Computed values

MACE-MPA-0 (machine-learned potential) gives Cd2GeSe4 (I-4, tetragonal) a mean atomic volume of 28.4 Å³/atom.

r2SCAN predicts that V2Co4PtGeSi4 (I4mm, tetragonal) (under 7.5 GPa pressure) has a mean atomic volume of 11.4 Å³/atom.

GFN1-xTB (tight binding) gives Si5Ge6C (Pm, monoclinic) (under 3 GPa pressure) a mean atomic volume of 20.6 Å³/atom.

PET-OMat-S (machine-learned potential) gives Ta3Ga4 (Immm) a mean atomic volume of 16.5 Å³/atom.

PBEsol predicts that anatase TiO2 (I4_1/amd, tetragonal) ((001) plane strained biaxially by -2%) has a mean atomic volume of 11.3 Å³/atom. In experiments on unstrained TiO2 (I41/amd), the volume is 12.01 Å³/atom (diffraction).

PBEsol gives Co3PtPd (R3m, rhombohedral) (ferromagnetic order) a mean atomic volume of 12.5 Å³/atom.

HSE06 gives V2NbGe2 (P4/mbm, tetragonal) a mean atomic volume of 14.7 Å³/atom.

rVV10 predicts that C26H16O2 (P21/c) (+3% biaxial strain in the (010) plane) has a mean atomic volume of 9.9 Å³/atom. Measurements on unstrained C26H16O2 (P21/c) find a volume of 10.26 Å³/atom (296 K, diffraction).

PBEsol gives NaSbO3 (Cmcm) (-2% uniaxial strain along [010]) a mean atomic volume of 11.4 Å³/atom. Experimentally, unstrained NaSbO3 (R-3) has a volume of 12.92 Å³/atom (diffraction).

HSE06 predicts that HfTiVTa2C5 (Pm, monoclinic) ((001) plane strained biaxially by +2.4%) has a mean atomic volume of 11.0 Å³/atom.

MACE-MPA-0 (machine-learned potential) predicts that Ti3MnPd4 (P4/mmm, tetragonal) has a mean atomic volume of 15.1 Å³/atom.

PET-OMat-S (machine-learned potential) predicts that Hf3NbC2N2 (R3m, rhombohedral) has a mean atomic volume of 11.9 Å³/atom.

GAM gives CdHg3Te4 (Pmn21) (-0.75% biaxial strain in the (001) plane) a mean atomic volume of 39.0 Å³/atom.

r2SCAN gives PbCd3S3Se (R3m, rhombohedral) (under 4 GPa pressure) a mean atomic volume of 26.7 Å³/atom.

PET-OMat-S (machine-learned potential) gives Ni2AuCuIn2 (P-6m2, hexagonal) a mean atomic volume of 16.1 Å³/atom.

r2SCAN predicts that LaPdCuZn (R3m, rhombohedral) has a mean atomic volume of 20.0 Å³/atom.

rVV10 gives C6H8Al2O4 (P-1, triclinic) (under 1.5 GPa pressure) a mean atomic volume of 9.2 Å³/atom.

HSE06 predicts that SrMnAl3 (Pm-3m) has a mean atomic volume of 19.9 Å³/atom.

HSE06+D3(BJ) gives C10H4P2S2 (P2_1/c, monoclinic) a mean atomic volume of 11.5 Å³/atom.

r2SCAN+rVV10 predicts that Y2ScZn6Al6 (Fmmm, orthorhombic) (+1.2% axial strain in the [001] direction) has a mean atomic volume of 17.7 Å³/atom.

r2SCAN gives MgZnGa (I4mm, tetragonal) a mean atomic volume of 17.6 Å³/atom.

PBEsol predicts that MgSiO3 (P2_1/c, monoclinic) ((100) plane strained biaxially by +1%) has a mean atomic volume of 10.7 Å³/atom. Experimentally, unstrained MgSiO3 (Pbca) has a volume of 10.42 Å³/atom (diffraction).

TM predicts that δ-Ni2Al3 has a mean atomic volume of 13.4 Å³/atom.

BEEF-vdW predicts that Pb3SeTe2 (I4/mmm, tetragonal) (under 3 GPa pressure) has a mean atomic volume of 32.4 Å³/atom.

BEEF-vdW gives Ca6Cd2N (Fm-3m, cubic) ((111) plane strained biaxially by +1%) a mean atomic volume of 30.0 Å³/atom.

MACE-MPA-0 (machine-learned potential) predicts that Pu2O2Se (P-3m1, trigonal) has a mean atomic volume of 18.4 Å³/atom.

r2SCAN gives Nb3CoNi2Si3 (P3m1, trigonal) a mean atomic volume of 15.0 Å³/atom.

PET-OMat-S (machine-learned potential) predicts that Ag2ZnAlTe4 (Fmm2) has a mean atomic volume of 30.9 Å³/atom.

optPBE-vdW predicts that D024 HfPd3 (P63/mmc) has a mean atomic volume of 16.2 Å³/atom. In the lab, it shows a volume of 15.57 Å³/atom (diffraction).

PBEsol gives Fe3Ir (P4/mmm, tetragonal) ((001) plane strained biaxially by +2.4%) a mean atomic volume of 12.5 Å³/atom.

r2SCAN gives BaHfV2O8 (P-3m1, trigonal) a mean atomic volume of 16.5 Å³/atom.

r2SCAN predicts that SrO2 (I4/mmm) (+2% uniaxial strain along [100]) has a mean atomic volume of 14.1 Å³/atom. Measurements on unstrained SrO2 (I4/mmm) find a volume of 13.76 Å³/atom (diffraction).